{"compound": "tetragonal WNb₃", "space_group": "P4/mmm", "system": "(100) in-plane biaxial strain of +0.8%", "method": "PET-OMat-S (machine-learned potential)", "E_strain [meV/atom]": 0.526, "mean in-plane stress (negative in compression) [GPa]": 0.700}
{"compound": "V2TaNbO8", "space_group": "Pm", "system": "spins alternating (010) planes", "method": "DFT-LDA", "density of states N(E) averaged over approximately E_F ± 0.4 eV [states/eV per atom]": 0.639, "spin polarization near the Fermi level [%]": 3.30, "maximum local spin moment [μB]": 1.029}
{"compound": "Sn3C2Ge", "space_group": "I-4m2", "system": "-1% uniaxial strain along [110]", "method": "PBE+D3(BJ)", "volume per atom [Å³ per atom]": 19.7}
{"compound": "akimotoite (MgSiO₃)", "space_group": "R-3", "system": "(0001) in-plane biaxial strain of -3%", "method": "GW (G0W0@PBEsol)", "theoretical energy band gap [eV]": 8.98, "expt.": "unstrained MgSiO3 (enstatite, Pbca): band gap = 8.8 eV (300 K, normal-incidence specular reflectance)"}
{"compound": "rutile SnO₂", "space_group": "P4₂/mnm", "method": "MACE-MPA-0 (machine-learned potential)", "remark": "without LO-TO splitting", "top zone-centre optical mode [cm⁻¹]": 706, "expt.": "highest zone-centre phonon = 776 cm⁻¹ (rutile, B2g Raman)"}
{"compound": "BeSiCTe", "system": "sheet", "method": "r2SCAN meta-GGA", "remark": "doubtful", "E_vac − E_CBM [eV]": 4.52}
{"compound": "tetragonal Nb₂HfO₆", "space_group": "P4₂/mnm", "method": "r2SCAN meta-GGA", "ρ [g/cm^3]": 7.042, "nearest-neighbor distance averaged over all atoms [angstrom]": 2.009, "cell parameter a [angstrom]": 4.904, "c [angstrom]": 9.028, "avg. NN distance at the Hf site (6 neighbors) [angstrom]": 2.069}
{"compound": "monoclinic Sr₃CdFe₂O₆", "space_group": "C2/m", "system": "(100) in-plane biaxial strain of -1.6%", "method": "PW91", "magnetic moment per atom [μB per atom]": 0.56}
{"compound": "cubic MnRhNiSn", "space_group": "F-43m", "system": "(111) in-plane biaxial strain of +2%", "method": "revPBE", "magnetic moment per atom [μB per atom]": 1.10, "expt.": "unstrained MnRhNiSn (L2_1 Heusler, Fm-3m): saturation moment per atom = 1.01 μB"}
{"compound": "orthorhombic IrCo₂", "space_group": "Immm", "method": "revPBE", "magnetic moment per atom [μB per atom]": 0.00}
{"compound": "HfSnZr2O6Se2", "space_group": "Fmm2", "method": "GGA-PBE", "theoretical energy band gap [eV]": 1.31}
{"compound": "rhombohedral ordered Zr₀.₅Ti₀.₅N", "space_group": "R-3m", "method": "r2SCAN meta-GGA", "density of states N(E) averaged over approximately E_F ± 0.2 eV [states/eV per atom]": 0.392, "avg. Fermi velocity v_F [10⁵ m/s]": 6.826, "relative total energy (P-6m2 phase taken as zero) [meV/atom]": -93.53}
{"compound": "rhombohedral ordered Ge₀.₂₅Si₀.₇₅", "space_group": "R3m", "method": "GGA-PBEsol", "remark": "without LO-TO splitting", "top zone-centre optical mode [cm⁻¹]": 491, "expt.": "Ge0.25Si0.75 (diamond-type random alloy, Fd-3m): highest zone-centre phonon = 502 cm⁻¹ (film, 300 K, Raman scattering)"}
{"compound": "orthorhombic PdAuPb₄Sb₄", "space_group": "C222", "method": "GGA-PBE", "volume per atom [Å³ per atom]": 28.4}
{"compound": "trigonal Cs₂AgCrCl₆", "space_group": "P-3m1", "method": "HSE06 hybrid DFT", "maximum local spin moment [μB]": 3.013}
{"compound": "orthorhombic LiFePO₄", "space_group": "Fdd2", "method": "GGA-PBEsol", "magnetic moment per atom [μB per atom]": 0.57, "expt.": "LiFePO4 (orthorhombic olivine, Pnma): saturation moment per atom = 0.6286 μB (single crystal, in a saturating field, 5 K, pulsed-field magnetization)"}